Computed values

compound, space group, system, functional, remark, result, expt.
MoSb, P6̄m2, -, GGA-PBEsol, without LO-TO splitting, maximum zone-center phonon frequency (no LO-TO splitting) 256 cm^-1, -
TiTaN₂, P6̄m2, -, r²SCAN, -, lowest ω_opt(Γ) (< 0 if imaginary) 173.0 cm^-1; phonon resistivity ρ_ph perpendicular to c at T = 300 K 49.30 μΩ cm; c-axis electron-phonon resistivity at 300 K 19.68 μΩ cm; λ_e-ph 0.604; electron MFP at 300 K 4.202 nm, -
bct In, -, under uniaxial strain of +1.2% in the [100] direction, MACE-MPA-0 (machine-learned potential), doubtful, strain energy per atom 0.096 meV/atom; uniaxial stress σ (positive in tension) 0.094 GPa, -
TlSe-type TlInTe₂, -, -, GGA-PBEsol, -, C33 62.28 GPa; C44 16.98 GPa; Poisson's ratio (Hill) 0.256; longitudinal acoustic velocity (polycrystalline average) 2.513 km s⁻¹; v_t (polycrystal) 1.439 km s⁻¹; Debye temperature derived from elastic moduli 150.7 K, Debye temperature = 148 K (TlSe type)
β-LiAl, Fd-3m, +1.5% uniaxial strain along [111], GGA-PBEsol, -, atomic volume 16.0 Å³ per atom, -
Ge, -, "(001) biaxial strain, ε = -1.5%", GGA-PBEsol, -, bulk elastic modulus 74 GPa, "unstrained Ge (diamond, Fd-3m): bulk modulus = 75 GPa (300 K)"
LuLi, Pm-3m, on the lattice of LuAu, r²SCAN, -, C44 35.46 GPa; orientationally averaged unscreened plasma frequency 4.210 eV; ρ × λ (directional average) 12.61 10⁻¹⁶ Ω m²; Poisson's ratio (Hill) 0.268; longitudinal acoustic velocity (polycrystalline average) 3.446 km s⁻¹, -
Hf2NbC2N, I4mm, -, PET-OMAD-S (machine-learned potential), -, C44 127.6 GPa; Poisson's ratio (Hill) 0.231; longitudinal acoustic velocity (polycrystalline average) 6.338 km s⁻¹; v_t (polycrystal) 3.749 km s⁻¹; Debye temperature derived from elastic moduli 547.0 K, -
BSb, Fmm2, -, LDA, -, atomic volume 21.7 Å³ per atom, -
c-BP, -, under uniaxial strain of +0.5% in the [111] direction, GGA-PBEsol, without LO-TO splitting, maximum zone-center phonon frequency (no LO-TO splitting) 811 cm^-1, "unstrained BP (zinc blende, F-43m): highest zone-centre phonon = 794 cm⁻¹ (300 K, Raman scattering)"
ordered ZnS₀.₅Te₀.₅, P3m1, pressure: 0.5 GPa, GGA-PBEsol, -, lowest ω_opt(Γ) (< 0 if imaginary) 47.50 cm^-1; mean phonon thermal conductivity κ_ph at a temperature of 300 K 9.559 W/mK; lattice thermal conductivity κ_⊥ (normal to c) at 300 K 10.51 W/mK; directionally averaged lattice thermal conductivity at 300 K without isotope scattering 9.950 W/mK, -
CrB-type WB, -, -, GGA-PBEsol, -, intrinsic resistivity at 300 K 13.3 μΩ cm, "resistivity = 25 μΩ cm (β, orthorhombic Bf CrB-type)"